Computed values

compound & space group & case & method & result & observed \\
\hline
wurtzite InN & P63mc & at 0.5 GPa & GGA-PBE & V/N 16.1 A^3/atom & InN (P63mc) at ambient pressure: volume 15.39 Å³/atom (diffraction) \\
CdCr3O7 & R-3 & - & PBE+U & E_form -1.87 eV atom⁻¹ & - \\